| formula | space group | system | theory | result | measured |
|---|---|---|---|---|---|
| HfTiB2 | P21/m | neutral Ti vacancy, 32-atom cell, from the pure elements | DFT-PBE | E_f 4.67 eV | - |
| Fe-Co-Ni compound Fe₃Co₂Ni | P4/mmm | (110) surface plane, 8.1 Å film | DFT-PBE | mean distance to the closest neighbouring atom 2.410 angstrom; separation of the film's two opposite outermost atomic planes 6.323 angstrom; shortest interatomic contact 2.365 angstrom | - |
| palladium diselenide (PdSe₂) | Pa3̄ | (001) surface plane, 9.4 Å film | DFT-PBE | WF 4.85 eV | PdSe2 (puckered pentagonal layered, Pbca): work function = 4.88 eV (film, 20 layers, Kelvin probe force microscopy) |
| Mo-Cu-Al compound Mo₂CuAl₅ | P4/mmm | neutral interstitial B, 32-atom cell, from the pure elements | DFT-PBEsol | E_f 0.76 eV | - |